{"compound": "GaAlNBi", "space_group": "Pmn2_1", "method": "optB88-vdW", "cell volume per atom [Å³/atom]": 20.8}
{"compound": "platinum", "space_group": "R-3m", "method": "PBEsol", "cell volume per atom [Å³/atom]": 15.1, "experiment": "Pt (Fm-3m): volume 15.09 Å³/atom (diffraction)"}
{"compound": "Rb4F3Br", "space_group": "Pmmm", "method": "LDA", "remark": "doubtful", "direction-averaged hole mass mh (harmonic mean) [m_e]": 1.631}
{"compound": "stannite copper zinc germanium selenide", "space_group": "I-42m", "system": "+2% [110] uniaxial strain", "method": "PET-OMAD-S (machine-learned potential)", "cell volume per atom [Å³/atom]": 21.5, "experiment": "unstrained Cu2ZnGeSe4 (I-42m): volume 21.73 Å³/atom (diffraction)"}
{"compound": "Co3BSn", "space_group": "Pm-3m", "method": "MACE-MPA-0 (machine-learned potential)", "incompressibility [GPa]": 182}
{"compound": "SnMoS4", "space_group": "P2/m", "method": "optB88-vdW", "density of states within about 0.2 eV of the Fermi energy [states/eV per atom]": 0.388}
{"compound": "TiN", "space_group": "P63/mmc", "system": "at 1.5 GPa", "method": "r2SCAN", "density of states within about 0.2 eV of the Fermi energy [states/eV per atom]": 0.406}
{"compound": "MnF6", "space_group": "R-3", "method": "rVV10", "maximum local spin moment [μB]": 0.998}
{"compound": "IrNiSi", "space_group": "P4/nmm", "system": "P = 6 GPa", "method": "BLYP", "density of states within about 0.2 eV of the Fermi energy [states/eV per atom]": 0.737}
{"compound": "C14H24N2NiO15P4", "space_group": "C2/c", "method": "r2SCAN+rVV10", "maximum local spin moment [μB]": 1.684}
{"compound": "Na2AgRhCl6", "space_group": "Fm-3m", "method": "OFR2", "cell volume per atom [Å³/atom]": 23.5}
{"compound": "AuInGeSe2S2", "space_group": "C2", "system": "uniaxial [100] strain of +1.6%, laterally clamped", "method": "LDA", "remark": "doubtful", "direction-averaged hole mass mh (harmonic mean) [m_e]": 1.263}